PBEsol predicts that ordered Mg0.5Zn0.5SnO3 (R3, #146) has an elastic constant C13 of 89.65 GPa, an elastic constant C33 of 219.1 GPa, an elastic constant C44 of 49.41 GPa, a Poisson's ratio (Hill average) of 0.320, a longitudinal speed of sound in a polycrystal of 6.240 km/s and a transverse speed of sound in a polycrystal of 3.208 km/s.
SevenNet-l3i5 (machine-learned potential) gives TaWC2 (P-3m1) a lowest optical phonon at the zone centre (negative if imaginary) of 64.64 cm⁻¹.
MACE-MPA-0 (machine-learned potential) predicts that InTiO3 (Pm-3m) has a shear modulus (Hill average) of 69.70 GPa, a Young's modulus (Hill average) of 188.7 GPa, an elastic constant C11 of 304.6 GPa, an elastic constant C12 of 170.2 GPa, an elastic constant C44 of 71.45 GPa and a Poisson's ratio (Hill average) of 0.354.
PET-OMAD-S (machine-learned potential) gives Al3 Cu3 Ir2 (P-6m2, #187) (at 6 gigapascals) a volume of 14 Å³/atom.
PBE gives FeSi-type PtAl (at 12 gigapascals) (remark: doubtful) a density of states within about 0.2 eV of the Fermi level of 0.163 states/eV per atom.
SevenNet-0+D3(BJ) (machine-learned potential) gives TiNiSi (F-43m) a lowest optical phonon at the zone centre (negative if imaginary) of 233.2 cm⁻¹.
PBE predicts that ordered Zr0.25Ti0.75O2 (P-4m2, #115) (biaxial ε_∥ = -2.4%, (110) plane) has an energy relative to the unstrained cell of 9.450 meV/atom and a mean in-plane stress, positive in tension of -4.933 GPa.
PBEsol gives Ag3 Au3 Sn2 (R3m, #160) a formation energy of 0.0 eV/atom.
PBEsol predicts that Be3CdS2Se2 (R3m) (on the lattice of Be3ZnS2Se2) has a mean distance to the nearest neighbour of 2.135 Å and a mean distance from the Cd site to its 4 nearest neighbours of 2.503 Å.
LDA predicts that calcium carbonate (Pnma, #62) (constrained to the PbCO3 lattice) has an electron effective mass of 1.04 m_e.
r²SCAN gives Al1 N4 Y3 (R-3m, #166) a volume of 13 Å³/atom.
WC gives Al2 Bi1 La1 O6 (R32, #155) an electron effective mass of 0.30 m_e.
LDA predicts that Li3P (P6/mmm) has a volume of 19 Å³/atom. In the lab, Li3P (P63/mmc) shows a volume of 14.63 Å³/atom (167 K, diffraction).
r²SCAN predicts that C4 Si3 Ta1 (P3m1, #156) (ε_[11-20] = +1.5%, uniaxial) has a volume of 11 Å³/atom.
MACE-MPA-0 (machine-learned potential) predicts that Ni2 Ti1 W1 (P4/mmm, #123) (remark: without LO-TO splitting) has a highest zone-center phonon of 187 cm-1.
RPBE predicts that NaCl-type tin(II) selenide has a volume of 29 Å³/atom. As measured, it has a volume of 27.27 Å³/atom (diffraction).